DFT-HSE06 run on Cu₂Te₃ (copper telluride) (C2/m) finished: net magnetization = 0.00 Bohr magnetons per atom
linear response in r2SCAN run on Sr-Pd compound SrPd₅ (P6/mmm) finished: EPC constant λ (r2SCAN, SOC-corrected where applicable) = 0.37
DFT-HSE06 run on Ca₃CdO₄ (calcium cadmium oxide) (Imm2) finished: ΔHf = -2.46 eV per atom
r2SCAN+rVV10 run on Li-Sr-Al compound Li₅Sr₂Al₅ (Pmmm) (remark: the magnetic order is undecided) finished: max. atomic moment = 0.05 μB, spontaneous magnetization = 0.00 T, unsigned degree of spin polarisation at EF = 0.00 %, energy change from FM to the most stable non-FM ordering = -1 meV per magnetic atom
DFT-HSE06 run on MgBe₂P₂ (magnesium beryllium phosphide) (P3̄m1) finished: ΔHf = -0.57 eV per atom
r2SCAN+rVV10 run on HfZr₃O₈ (hafnium zirconium oxide) (P1) finished: cell volume per atom = 11.2 Å^3/atom
DFT-r2SCAN run on CaPrSi₃ (calcium praseodymium silicide) (P2₁/m), (001) face finished: workfunction = 2.48 eV
r2SCAN+rVV10 run on monoclinic tantalum trisulfide finished: net magnetization = 0.00 Bohr magnetons per atom
DFT-r2SCAN run on Ra₅Ta₄O₁₅ (radium tantalum oxide) (P3̄m1) finished: largest principal value of the r2SCAN BTE lattice thermal conductivity tensor at room temperature = 3.08 W m⁻¹ K⁻¹
r2SCAN's bands fitted to HSE06's (with spin-orbit coupling) run on CuCd₂AlS₄ (copper cadmium aluminum sulfide) (I4̄), temperature: 600, bands: hse06, carriers: holes, doping: 19 finished: energy gap Eg of the band structure used, at the HSE06+SOC level = 2.20 eV
DFT-HSE06 run on Tl₂Cu₂SnTe₄ (thallium copper tin telluride) (Fmm2) finished: calculated minimum vertical gap between the valence and conduction bands = 0.99 eV, ρ_calc = 7.33 g/cm3, energy above the lowest-energy combination of other phases = 10 meV atom⁻¹
DFT-r2SCAN run on Sc12Ni6Bi (R-3) finished: energy width of the hyperbolic regime = 0.00 eV, chroma in the L*a*b* color space = 5, L* colour parameter = 78, color coordinate a* = -3, color coordinate b* = 4, lowest plasma energy Ep over electric-field directions = 1.39 eV
DFT-HSE06 run on Ho₂I₂Si (R3̄m) finished: ΔHf = -1.30 eV per atom
Boltzmann equation in the hybrid HSE06 run on CSi₇ (P4̄3m) finished: coherence fraction κC/κL at room temperature (HSE06, BTE) = 0.39 %, ratio of largest to smallest principal lattice thermal conductivity at room temperature from the phonon Boltzmann equation at the HSE06 level = 1.00, LTC in the most thermally resistive direction at room temperature from the phonon Boltzmann equation at the HSE06 level = 95.39 W m⁻¹ K⁻¹, mean ratio of phonon linewidth to phonon frequency at room temperature from the Boltzmann equation with HSE06 force constants = 0.32 %, average lattice thermal conductivity at room temperature (HSE06) = 95.4 W m⁻¹ K⁻¹
Boltzmann equation in r2SCAN run on olivine-type beryllium aluminate finished: r2SCAN BTE coherent share of κ_lat at room temperature = 3.00 %, ratio of maximum to minimum directional lattice thermal conductivity at room temperature from the Boltzmann transport equation with the r2SCAN functional = 1.71, lattice contribution to the thermal conductivity along the least conducting axis at room temperature, calculated by solving the BTE with the r²SCAN functional = 20.14 W m⁻¹ K⁻¹, mean fractional phonon linewidth at room temperature from r²SCAN Boltzmann transport calculations = 0.60 %, average lattice thermal conductivity at room temperature (r2SCAN) = 28.3 W m⁻¹ K⁻¹ [measured: thermal conductivity 23 W/(m K) (alexandrite, 300 K)]
r2SCAN's bands fitted to HSE06's (with spin-orbit coupling) run on InPSZn (R3m) finished: energy gap Eg of the band structure used, at the HSE06+SOC level = 1.65 eV
DFT-r2SCAN run on Ca2MnO4 (I4/mmm), (100) surface finished: γ_surf = 1.25 J/m²
DFT-r2SCAN run on K₂PdS₂ (potassium palladium sulfide) (Immm) finished: r2SCAN-calculated ε_inf = 5.22
r2SCAN+rVV10 run on TlScS₂ (thallium scandium sulfide) (P6₃/mmc), (0001) face finished: ionization energy = 4.31 eV
HSE06+D3 run on ottemannite tin sesquisulfide finished: calculated band-gap energy = 1.06 eV [measured: band gap 1.1 eV (single crystal, XPS and inverse photoemission)]
DFT-r2SCAN run on Co2Al2Ge (P-3m1) finished: cell volume per atom = 13.2 Å^3/atom
DFT-PBEsol run on LaNiSi₂ (lanthanum nickel silicide) (Cmcm) finished: ΔHf = -0.88 eV per atom
DFT-r2SCAN run on La2Ni4ZnSi3 (P4mm) finished: ρ_calc = 6.64 g/cm3, energy above the lowest-energy combination of other phases = 38 meV atom⁻¹, cohesive energy (E_coh) = 4.83 eV per atom, DOS(EF) = 0.70 per eV per atom
DFT-r2SCAN run on Tc8Co (I4/mmm) finished: incompressibility = 301 GPa